First-principles data

crystal; symmetry; case; theory; remark; result; experiment
Ag2CuSn; Pmn2_1, orthorhombic; -; PBEsol; -; mean atomic volume 17 Å³ per atom; -
Pt6ZnSn; P4/mmm, tetragonal; -2.4% [001] uniaxial strain; PET-OMat-S (machine-learned potential); -; "strain energy 2.707 meV/atom; tension-positive uniaxial stress -2.236 GPa"; -
HgZnTe2; P3m1, trigonal; ordered, space group P3m1, 17% unlike pairs; PBE+D3; doubtful: it includes the strain energy of another functional's geometry; energy difference ΔE with respect to the P3m1 arrangement having 33% dissimilar-atom pairs -0.471 meV/atom; -
ScInAlGaO6; R3, rhombohedral; under biaxial strain of -1.5% in the (0001) plane; vdW-DF; -; directional harmonic mean hole mass ⟨1/mh*⟩⁻¹ 2.063 m0; -
wurtzite cadmium(II) telluride; -; -; PBE; -; "density 5.470 g/cm³; mean distance to the closest neighbouring atom 2.870 Å; unit-cell parameter a 4.682 Å; cell length c 7.677 Å; avg. NN distance at the Te site (4 neighbors) 2.871 Å"; density = 5.9 g/cm³ (wurtzite, 300 K), a = 4.57, c = 7.47 Å (hexagonal)
BiSbS3; -; 2D form, εyy = +1.5%, other strain components zero, y in-plane and ⊥ shortest lattice vector; LDA; doubtful; E_vac − E_CBM 5.4 eV; -
In4Se3S; P3m1, trigonal; -; PBE+D3; -; mean atomic volume 30 Å³ per atom; -
Ga2B3As5; R3m; -; optB88-vdW; -; heat of formation 0.1 eV per atom; -
Pb; Fd-3m; at 1.5 GPa; PBE+rVV10L; -; mean atomic volume 40 Å³ per atom; Pb (Fm-3m) at ambient pressure: volume = 30.33 Å³/atom (diffraction)
YAl3N4; R-3m, rhombohedral; -; MACE-MPA-0 (machine-learned potential); -; mean atomic volume 10 Å³ per atom; -
Al4As3Sb; Amm2, orthorhombic; -; PET-OMat-S (machine-learned potential); without LO-TO splitting; highest optical phonon frequency at Γ 364 cm⁻¹; -
tetragonal strontium acetylide; I4/mmm, tetragonal; +3% [001] uniaxial strain; PBEsol; -; mean atomic volume 19 Å³ per atom; unstrained SrC2 (I4/mmm): volume = 19.09 Å³/atom (diffraction)
MnFe2Ni3; Pmma; -; PET-OMat-S (machine-learned potential); -; lowest optical phonon frequency at Γ (imaginary shown as negative) 108.6 cm⁻¹; -
MgZnO2; P3m1, trigonal; external pressure of 4 GPa; PBEsol; -; mean atomic volume 12 Å³ per atom; -
moly disulfide; -; 2D form, in-plane strain: +1.6%, biaxial; PBEsol; without LO-TO splitting; highest optical phonon frequency at Γ 465 cm⁻¹; -
MnSe; R-3m; +2% biaxial strain in the (11-20) plane; PBEsol; -; "maximum phonon frequency at Γ (simulation cell) 168.8 cm⁻¹; maximum site-projected spin moment 4.092 μ_B; strain energy 6.152 meV/atom; mean in-plane stress σ∥ (positive = tensile) 2.601 GPa"; -
GeSSe; -; sheet, -1.6% biaxial strain in its plane; RPBE+D3; -; "strain energy 6.387 meV/atom; mean in-plane 2D stress (positive = tensile) -1.764 N/m"; -
Rb2Ca2AsSb; P4mm, tetragonal; under biaxial strain of +1% in the (001) plane; PBEsol; -; "unit-cell parameter a 5.266 Å; cell length c 8.086 Å; density 3.317 g/cm³; mean distance to the closest neighbouring atom 3.200 Å; shortest Ca nearest-neighbour distance 2.968 Å; d_max from Ca to its first coordination shell 3.123 Å"; -
Hg2BiCl; R3m, rhombohedral; external pressure of 1.5 GPa; LAK; -; density of states within about 0.2 eV of the Fermi energy 0.188 states/eV per atom; -
Ni2RhAl3; P4/mmm; on the lattice of Ir2RhAl3; PBE; -; "density of states within about 0.2 eV of the Fermi energy 0.438 states/eV per atom; free-carrier plasma energy averaged over all directions 5.464 eV; Drude plasma frequency for light polarized in the basal plane 5.486 eV; ωp ∥ c 5.421 eV; direction-averaged ρλ 10.49 10⁻¹⁶ Ω m²; basal-plane resistivity scaling figure of merit (ρ0λ) 10.50 10⁻¹⁶ Ω m²"; -
Sn2Ge2TeO; P4mm, tetragonal; -; PBE; -; mean atomic volume 23 Å³ per atom; -
YFe3; R-3m, rhombohedral; under biaxial strain of -0.8% in the (0001) plane; MACE-MPA-0 (machine-learned potential); -; mean atomic volume 15 Å³ per atom; -
NbWS2Se2; P3m1; -; GFN1-xTB (tight binding); "doubtful: it relaxed to a cell whose proportions differ from the given one's by over 8%; without LO-TO splitting"; highest optical phonon frequency at Γ 407 cm⁻¹; -
fluorite cadmium difluoride; Fm-3m, cubic; -; PBE; -; calculated band gap 2.9 eV; band gap = 8.0 eV (approximate value)
MgBi; P-6m2, hexagonal; +2% biaxial strain parallel to (0001), zero out-of-plane strain; PBEsol; -; lowest optical phonon frequency at Γ (imaginary shown as negative) 105.7 cm⁻¹; -
double perovskite barium calcium tungsten oxide; Fm-3m, cubic; under biaxial strain of -1.6% in the (001) plane; PBEsol; doubtful; directional harmonic mean hole mass ⟨1/mh*⟩⁻¹ 1.637 m0; -
Sn2ZrS6; P-3m1, trigonal; -; PBE+D3(BJ); without LO-TO splitting; highest optical phonon frequency at Γ 355 cm⁻¹; -
PtAsCu6; Fm-3m, cubic; fixed PdPtCu6 cell; r²SCAN; -; N(EF) 0.341 states/eV per atom; -
In3GaN4; Pm, monoclinic; -; LDA; -; mean atomic volume 14 Å³ per atom; -
Fe2CoPd; P4/mmm, tetragonal; under biaxial strain of -1% in the (001) plane; PBE; -; magnetization M 1.9 μB per atom; -
HfSnS4; R-3m, rhombohedral; -; SevenNet-0 (machine-learned potential); -; K0 88 GPa; -
MoAl2B2; Imm2, orthorhombic; -; PBEsol; -; heat of formation 0.0 eV per atom; -